How well do first-principles methods describe Sb4O4(SO4)(OH)2 (Pca21)?

Density
- calculated, r2SCAN+rVV10: 4.73 g/cm³
- calculated, DFT-r2SCAN: 4.59 g/cm³
- measured: 4.62 g/cm³ (klebelsbergite)
- measured: 4.69 g/cm³ (klebelsbergite, calculated from X-ray cell)

Volume
- calculated, DFT-r2SCAN: 14.5 Å³/atom
- calculated, r2SCAN+rVV10: 14.06 Å³/atom
- measured: 14.16 Å³/atom (diffraction)